First-principles data

At the r²SCAN+rVV10 level, Y4Te3 (space group R-3m) shows an average DOS within approximately ±0.2 eV of the Fermi level of 0.589 states/eV per atom. According to DFT-r2SCAN, Ta3VN4O4 (space group Cm, no. 8) has a volume of 13.1 Å³ per atom. According to DFT-r2SCAN, Si2GeO6 (space group C222, no. 21) (+2% uniaxial strain along [100]) has an electron effective mass of 0.53 m_0. According to DFT (LDA), RuCoSi4 (space group R-3m, no. 166) has a theoretical electronic band gap of 0.00 eV. At the DFT-r2SCAN level, B2 TiPd (space group Pm-3m, no. 221) shows an average DOS within approximately ±0.2 eV of the Fermi level of 1.408 states/eV per atom and a ⟨v_F⟩ of 3.808 10⁵ m/s. According to DFT-r2SCAN, ZrTaNb2N4 (space group P3m1, no. 156) has an average DOS within approximately ±0.2 eV of the Fermi level of 0.254 states/eV per atom. At the DFT-PBEsol level, Pb2InNbO6 (space group Amm2) shows a hole effective mass (harmonic mean over directions) of 0.691 m_0, an arithmetic mean of the Voigt and Reuss shear moduli of 31.97 GPa and an E_Hill of 86.19 GPa. At the DFT-PBE level, Li3Sb (space group Fm-3m) (remark: without LO-TO splitting) shows a top zone-centre optical mode of 332 cm^-1. At the DFT-PBEsol level, a sheet of VSe2 shows a work function φ of 5.04 eV. At the PBE+D3(BJ) level, HfZrCl8 (space group P2, no. 3) shows a theoretical minimum direct band gap of 3.584 eV. At the DFT-PBEsol level, Li2TaNbO6 (space group C2, no. 5) (-0.5% uniaxial strain along [001]) shows a theoretical electronic band gap of 3.73 eV. According to GFN1-xTB (tight binding), Ge3Si (space group P3m1) has a volume of 23.7 Å³ per atom. At the RPBE+D3 level, InB3Sb4 (space group P-43m) shows a volume of 22.4 Å³ per atom. According to DFT-PBE, Ba2CaMoO6 (space group I4/m, no. 87) has a lowest q = 0 optical phonon frequency ν_opt (minus sign if imaginary) of 28.03 cm^-1, an average ε_∞ of 4.788, a long-wavelength refractive index n_∞ averaged over polarisation directions of 2.188 and a double refraction (n_e − n_o) of 0.014. At the DFT-PBE level, rock-salt InN (space group Fm-3m) shows a longitudinal sound velocity v_l (polycrystalline) of 5.878 km/s, a transverse sound velocity v_t of the polycrystalline aggregate of 3.393 km/s and a θ_D^el of 473.9 K. When InN (P63mc) is measured, the Debye temperature is 660 K (298 K). According to MACE-MPA-0 (machine-learned potential), Co5Pd3SiGe3 (space group P3m1, no. 156) has a volume of 13.1 Å³ per atom. According to DFT-r2SCAN, HfSi5C6 (space group P3m1, no. 156) has a volume of 11.2 Å³ per atom. At the optB86b-vdW level, a 2D sheet of MoSSe (+2% biaxial strain in its plane) shows a strain energy per atom of 10.81 meV atom⁻¹ and a mean in-plane 2D stress (positive = tensile) of 2.833 N/m. According to GW (G0W0 from PBE), InAl2N3 (space group P3m1, no. 156) (on the lattice of InGa2N3) has a theoretical electronic band gap of 2.09 eV. According to DFT-PBEsol, CrCo2Al (space group Fm-3m, no. 225) (+1.5% biaxial strain in the (111) plane) has an average DOS within approximately ±0.2 eV of the Fermi level of 0.986 states/eV per atom, a ⟨v_F⟩ of 1.255 10⁵ m/s, a spin polarisation of the electronic states near the Fermi level of 99.22 %, a max. atomic spin moment m_s of 1.510 Bohr magnetons and a direction-averaged in-plane stress σ_ip (positive for tension) of 6.780 GPa. According to DFT-PBEsol, γ-Ge3N4 (space group Fd-3m, no. 227) (remark: doubtful: it includes the strain energy of another functional's geometry) has a ΔH_f of -0.14 eV atom⁻¹. As measured, Ge3N4 (phase not stated) has a formation enthalpy of -0.0967 eV/atom (298 K). According to PBEsol+D3(BJ), GaAlN2 (space group R3m, no. 160) has a theoretical electronic band gap of 2.65 eV. According to PBE+U, Sr2GdAu8Sn3 (space group Pnnm, no. 58) has a ΔH_f of -0.54 eV atom⁻¹. According to PET-OMat-S+D3(BJ) (machine-learned potential), thortveitite-type In2Si2O7 (remark: without LO-TO splitting) has a top zone-centre optical mode of 1129 cm^-1. As measured, it has a highest zone-centre phonon of 1175 cm⁻¹ (infrared spectroscopy).